tetragonal ReAuAlSi (P4/nmm); r2SCAN; volume: 14.4 Å³ per atom
tetragonal Ti₄Al₃Si (P4/mmm); r2SCAN; volume: 15.5 Å³ per atom
tetragonal Mg₃ZnTe₄ (I4̄2m); HSE06; volume: 32.6 Å³ per atom
orthorhombic CuAlBr₄ (Pnma); r2SCAN+rVV10; volume: 28.0 Å³ per atom; vs expt.: CuAlBr4 (P-42c): volume 29.04 Å³/atom (293 K, diffraction)
orthorhombic ZnSbTe (Pnma); r2SCAN; volume: 30.4 Å³ per atom
YAlB2O6 (C2/c); r2SCAN; volume: 8.6 Å³ per atom
cubic Ni₂GaSi₃ (Pn3̄m); r2SCAN; volume: 13.3 Å³ per atom
monoclinic GeAsS₃F (C2/m); r2SCAN+rVV10; volume: 22.7 Å³ per atom
orthorhombic PbCd₂S₃ (Pmn2₁); r2SCAN+rVV10; volume: 26.1 Å³ per atom
triclinic NaTl₂₃Cu₇MoBr₄₈ (P1̄); r2SCAN+U+rVV10; volume: 29.6 Å³ per atom
triclinic K₇Ba₈Nb₈(SH)S₃₁ (P1); HSEsol; volume: 28.5 Å³ per atom
Mg31TiIrV15O72 (P3); r2SCAN; volume: 10.0 Å³ per atom
tetragonal CrFe₃As₄ (P4̄2m); r2SCAN; volume: 21.3 Å³ per atom
trigonal MgGa₃Te₄ (P3̄m1); r2SCAN; volume: 30.1 Å³ per atom
tetragonal MgGa₂GeN₄ (P4̄2m); r2SCAN; volume: 11.5 Å³ per atom
rhombohedral YInO₂ (R3̄m); r2SCAN+rVV10; volume: 16.4 Å³ per atom
monoclinic In₂GaAlP₄ (Pc); r2SCAN+rVV10; volume: 22.7 Å³ per atom
orthorhombic LiCuVO₄; r2SCAN; volume: 10.1 Å³ per atom; vs expt.: volume 10.29 Å³/atom (diffraction)
Pb2Se3 (R-3m); r2SCAN+rVV10; volume: 27.4 Å³ per atom
triclinic GdMg₃Be(BF₄)₇F₄ (P1); r2SCAN+rVV10; volume: 10.8 Å³ per atom
monoclinic La₁₂AuTa₃O₂₈ (P2/m); r2SCANh; volume: 14.9 Å³ per atom
KDySe2 (R-3m); HSE06; volume: 29.1 Å³ per atom
orthorhombic Ni₄CuZnSi₇ (Imma); r2SCAN; volume: 12.7 Å³ per atom
tetragonal LiReO₂F₄ (P4̄2₁m); r2SCAN+rVV10; volume: 11.8 Å³ per atom